Calculated properties

- RbYTe2 [P63/mmc]: DD-r²SCANH with spin-orbit coupling calculated energy band gap 2.31 eV
- Sn₈CrZn₇Cu₁₆S₃₂ [C2, #5]: HSE06 calculated energy band gap 1.15 eV
- BGGSe [P1, #1]: r²SCAN+rVV10 density 5.15 g/cm³, formation energy ΔEcp relative to the most competing phases -6 meV atom⁻¹, energy of cohesion 3.84 eV/atom [experimental value: BaGa2GeSe6 (trigonal, R3): density = 5.201 g/cm³ (calculated from lattice parameters, X-ray)]
- MoLuO₄ [P2/c, #13]: HSE06 calculated min. direct gap 1.81 eV
- silicon monoselenide [Cmc2₁, #36]: HSE06 calculated min. direct gap 1.06 eV, calculated band gap including spin-orbit coupling 1.02 eV, density 3.25 g/cm³, formation energy ΔEcp relative to the most competing phases 62 meV atom⁻¹
- β-silicon triboride: HSE06 calculated min. direct gap 2.20 eV [experimental value: band gap = 2.0 eV (diffuse reflectance)]
- AgZn₂O₄B [P2₁/c, #14]: HSE06 calculated energy band gap 2.16 eV
- Al₆Mg₄O₁₃ [I-43m, #217]: r2SCAN ΔEf -3.11 eV/atom
- Be2Si2AsP3 [C2]: HSE06 volume 17.1 Å^3/atom
- lithium pyroarsenate [P-1, #2]: HSE06 volume 11.7 Å^3/atom
- LiSmW2O8 [P-1]: r2SCAN volume 12.7 Å^3/atom
- Ta₂Sr₄O₉ [P-3c1, #165], (0001) surface: r2SCAN ionization energy 2.72 eV
- CrGe₃S₈F₄₈ [C2/m, #12]: r²SCAN+rVV10 G 6 GPa, E 16 GPa
- Ir₂MoTi₃ [P-3m1, #164], (10-13) surface: r2SCAN γ_surf 2.89 J/m^2
- Ga₈Ag₃Y₃ [Immm, #71], (123) surface: r2SCAN work function Φ 4.20 eV
- AlLa₃O₆ [R-3, #148]: r2SCAN bulk elastic modulus 133 GPa
- lanthanum fluoride selenide [P6₃/mmc, #194]: HSE06 calculated min. direct gap 2.62 eV [experimental value: band gap = 2.81 eV (powder, diffuse reflectance)]
- Al₂In₃Ba₃ [Cmcm, #63], (010) surface: RPBE E_ads(C) from RPBE 3.29 eV
- GeVO₄ [I4₁md, #109]: r²SCAN+U calculated min. direct gap 1.54 eV
- ZnCa₄O₅ [R-3m, #166]: r²SCAN+rVV10 ΔEf -2.92 eV/atom
- monoclinic Nb6C5 [C2/m]: r2SCAN elongation of the equilibrium crystal shape 1.04, degree of flatness of the equilibrium particle shape 1, fraction of the Wulff shape covered by the predominant {hkl} family 67 %, average surface energy of the equilibrium crystal shape 1.94 J/m^2, formation energy of a 5 nm nanoparticle -0.481 eV/atom, sphericity of the Wulff shape 0.81
- tetragonal dimanganese boride [I4/mcm, #140]: r2SCAN volume 9.2 Å^3/atom [experimental value: volume = 9.29 Å³/atom (diffraction)]
- ZrSnO4 [P2/c]: r²SCAN0 calculated min. direct gap 6.78 eV, density 6.34 g/cm³, formation energy ΔEcp relative to the most competing phases 41 meV atom⁻¹
- Li₂SiS₃ [Cmc2₁, #36]: evGW0 calculated energy band gap 5.42 eV
- Ti₅Ni₃Li₄O₁₆ [Cm, #8], (100) surface: r²SCAN+U+rVV10 (remark: may be polar) γ_surf 1.02 J/m^2
- lithium gallium sulfide [Pna2₁, #33]: r2SCAN density 2.91 g/cm³, formation energy ΔEcp relative to the most competing phases -103 meV atom⁻¹, energy of cohesion 3.77 eV/atom [experimental value: density = 2.94 g/cm³ (calculated X-ray density)]
- Nd2MgTiO6 [P21/c]: HSE06 (remark: 4f levels left out) calculated min. direct gap 5.11 eV, calculated band gap including spin-orbit coupling 5.01 eV
- Y₄Si₃ [I-43d, #220], F at an interstitial site: r2SCAN binding energy of a single interstitial F atom 3.74 eV, lattice volume expansion due to a single fluorine interstitial 10.6 Å³, change in total cell magnetisation on addition of one fluorine atom 0.00 μ_B
- Hf₆CuN₄ [Cmcm, #63]: r2SCAN ΔEf -1.50 eV/atom
- Bi₃Ba₄ [I-43d, #220], (100) surface: RPBE (remark: on (100), O next to Ba, H to Ba and Bi) DFT-RPBE H₂O dissociation barrier relative to the adsorbed molecule 0.34 eV, RPBE energy of the H₂O dissociation transition state relative to the gas-phase molecule and clean surface -0.26 eV, RPBE dissociative adsorption energy of H₂O (adjacent fragments) -0.94 eV
- ReMoV₂ [Fm-3m, #225], (111) surface: r2SCAN γ_surf 3.52 J/m^2
- BiAgO₂ [P2₁/m, #11]: DD-r²SCANH with spin-orbit coupling DD-r2SCANH minimum direct gap minus fundamental gap 0.63 eV